Calculated properties

compound  space group  system  theory  remark  maximum zone-center phonon frequency (no LO-TO splitting) [1/cm]  lab value
Cu2ZnSiSSe3  Cm  +1.6% biaxial strain in the (001) plane  HSE06  without LO-TO splitting  465  -
As2NbNiSr  I-4m2  -  HSE06  without LO-TO splitting  283  -
Ba2Rh2Zn  Immm  -  PET-OMat-S (machine-learned potential)  without LO-TO splitting  208  -
Sn3GeO8  P-4m2  at 2.5 GPa  HSE12s  without LO-TO splitting  840  -
cubic aluminum nitride  F-43m  +2.4% shear deformation between [001] and [110]  r2SCAN  without LO-TO splitting  673  AlN (F-43m): highest zone-centre phonon = 646 cm⁻¹ (film, infrared spectroscopic ellipsometry)
AlB3P4  R3m  -  PET-MAD-S 1.6 (machine-learned potential)  without LO-TO splitting  775  -
chalcopyrite silver gallium telluride  -  +3.6% shear deformation between [100] and [001]  PBEsol+D3(BJ)  without LO-TO splitting  224  -
Cu2In  Cmcm  external pressure of 2 GPa  HSE06  without LO-TO splitting  209  -
AlBP2  P3m1  external pressure of 1.5 GPa  r2SCAN  without LO-TO splitting  708  -
Zn3CoN  P4/mmm  +2% uniaxial strain along [001]  r2SCAN  without LO-TO splitting  654  -
B33 NiTi  -  (001) in-plane biaxial strain of -1.5%  LDA  without LO-TO splitting  272  -
chalcopyrite zinc tin antimonide  -  under uniaxial strain of -2% in the [110] direction  r2SCAN  without LO-TO splitting  204  -
O5SSc2Sr3  P4/mmm  (001) in-plane biaxial strain of +2.25%  PBEsol  without LO-TO splitting  736  -
LuNOZn  P4/mmm  -  r2SCAN  without LO-TO splitting  574  -
VTe2  P-3m1  +3.6% shear strain between [1-100] and [0001]  r2SCAN+D3(BJ)  doubtful: the cells may be in different spin or electronic states, so their differences needn't come from the stated change; without LO-TO splitting  266  -
pyrite iron(II) disulfide  -  -  PBEsol  without LO-TO splitting  443  highest zone-centre phonon = 430 cm⁻¹ (pyrite, cubic, single crystal, 300 K, micro-Raman)